Simulation summary

crystal & space group & theory & result & experimental value \\
\hline
AuGeAs & C2 & optB86b-vdW & energy of formation -0.06 eV/atom & - \\
Nb2PH2 & P-3m1 & r2SCAN & volume 11.4 Å³/atom & - \\
NiAs-type TiSb & P63/mmc & r2SCAN & width of the hyperbolic range of photon energy 0.00 eV; chroma C* 2; lightness L* 75; redness a* -2; yellowness b* 1; least plasma energy over polarisations 2.00 eV & - \\
ordered Hf0.5Zr0.5N & R-3m & PBEsol & phonon-limited resistivity at 300 K 12.7 μΩ cm & - \\
YScO3 & Pnma & r2SCAN & density 4.93 g/cm³; energy above competing phases 15 meV/atom; cohesive energy 7.19 eV/atom & density = 4.931 g/cm³ (perovskite, from unit-cell volume) \\
Li4SrTeS2 & R-3m & HSE06 & volume 21.0 Å³/atom & - \\
perite (PbBiO2Cl) & - & HSE06 & electronic permittivity 4.91; lowest optical vibration at Γ 64 cm⁻¹; highest vibration at Γ, with the longitudinal shift 574 cm⁻¹ & - \\
NaTaN2 & Cm & r2SCAN & theoretical least direct gap 2.31 eV & - \\
Hg3GeF6 & P2/m & r2SCAN & theoretical Kane energy of the transition across the least direct gap 4.19 eV & - \\
LiBiSe2 & Fd-3m & G₀W₀@r2SCAN (with r2SCAN's spin-orbit coupling added) & theoretical least direct gap by G0W0 with spin-orbit coupling 1.93 eV; theoretical excess of the least direct gap over the band gap by G0W0 with spin-orbit coupling 0.37 eV & - \\
KVO3 & Pbcm & r2SCAN & volume 15.7 Å³/atom & volume = 15.87 Å³/atom (diffraction) \\
GaIBr4Cl4 & P1 & rev-vdW-DF2 & volume 32.6 Å³/atom & - \\
ZnHfF6 & P312 & r2SCAN & energy of formation -3.50 eV/atom & - \\
YNi4B & P6/mmm & r2SCAN+rVV10 & energy of formation -0.46 eV/atom & - \\
LuAgSe2 & P-3m1 & r2SCAN+rVV10 & energy of formation -1.35 eV/atom & - \\
CsPdH & Cmcm & r2SCAN & net moment 0.00 μB/atom & - \\